formula & symmetry & system & functional & remark & result & expt. \\
\hline
SrHg5P4 & P-3m1 & - & SOGGA & - & ΔE_f -0.04 eV/atom & - \\
C2H8ClN5O & P-1 & -3% [001] uniaxial strain & r²SCAN+D4 & - & volume 9.4 Å^3/atom & unstrained C2H8ClN5O (P-1): volume = 9.67 Å³/atom (120 K, diffraction) \\
CoZn3 & I4/mmm & on the lattice of CoNi3 & DFT (LDA) & - & electronic density of states near the Fermi level (within about 0.2 eV) 0.411 states/eV per atom; average electron speed at the Fermi level 5.335 10⁵ m/s; maximum site-projected spin moment 0.000 Bohr magnetons & - \\
Cr3FeCo4 & I4/mmm & - & LDA (VWN) & doubtful & theoretical band gap 0.00 eV & - \\
MgCuGaTe3 & Cm & on the lattice of MgCuInTe3 & DFT-HSE06 & - & elastic Debye temperature θ_D 211.8 K & - \\
Fe6OF11 & Amm2 & - & PBE+U & - & net magnetization 0.06 Bohr magnetons per atom & - \\
LiNbO3-type ZnGeO3 & - & - & DFT-r2SCAN & - & theoretical band gap 2.38 eV & - \\
LuRu2GeC & Cmcm & - & DFT-PBEsol & - & mass per unit volume 10.28 g cm⁻³; avg. NN distance r_NN 2.122 angstrom; a-axis length 3.741 angstrom; lattice parameter b 11.11 angstrom; c 7.180 angstrom; mean distance d_avg of the 4 nearest atoms from the Lu site 2.636 angstrom & - \\